Simulation summary

HSE06 hybrid DFT run on rock-salt ScSe, +0.75% equibiaxial strain in (110) finished: cell volume per atom = 20.3 Å^3/atom [observed: unstrained ScSe (Fm-3m): volume = 20.09 Å³/atom (diffraction)]
HSE06 hybrid DFT run on RbAuH2 (rubidium gold hydride) [R-3m] finished: cell volume per atom = 26.1 Å^3/atom
GGA-PBEsol run on CuZrP2 [P4/nmm] finished: cell volume per atom = 14.6 Å^3/atom
r2SCAN meta-GGA run on KLaPbF6 (potassium lanthanum lead fluoride) [P3] finished: cell volume per atom = 15.5 Å^3/atom
r2SCAN meta-GGA run on A15 W, +1.5% equibiaxial strain in (001) finished: cell volume per atom = 16.5 Å^3/atom [observed: unstrained W (Pm-3n): volume = 16.42 Å³/atom (diffraction)]
HSE06 hybrid DFT run on Ag-Cu-In compound AgCuIn [I4mm], -1.5% equibiaxial strain in (100) finished: cell volume per atom = 17.1 Å^3/atom
GGA-PBEsol run on ordered Mg0.75Hg0.25Se [Pm-3m] finished: cell volume per atom = 21.1 Å^3/atom
r2SCAN meta-GGA run on CuHg2GaTe4 (copper mercury gallium telluride) [I-42m] finished: cell volume per atom = 31.2 Å^3/atom
GGA-PBEsol run on Ba-Au-In compound BaAuIn [P-6m2] finished: cell volume per atom = 29.8 Å^3/atom
r2SCAN meta-GGA run on cubic perovskite FeO3Sr finished: cell volume per atom = 11.2 Å^3/atom
HSE06 hybrid DFT run on CuAlCl4 (copper aluminum chloride) [I-4] finished: cell volume per atom = 27.9 Å^3/atom [observed: CuAlCl4 (Pna21): volume = 25.06 Å³/atom (293 K, diffraction)]
r²SCAN+rVV10 run on Co5SbTe2 [I4/mmm] finished: cell volume per atom = 16.7 Å^3/atom